C14H16AuS6 (P-1): theory against experiment

Volume
- calculated, r2SCAN+rVV10: 11.2 Å³/atom
- lab: 11.90 Å³/atom (293 K, diffraction)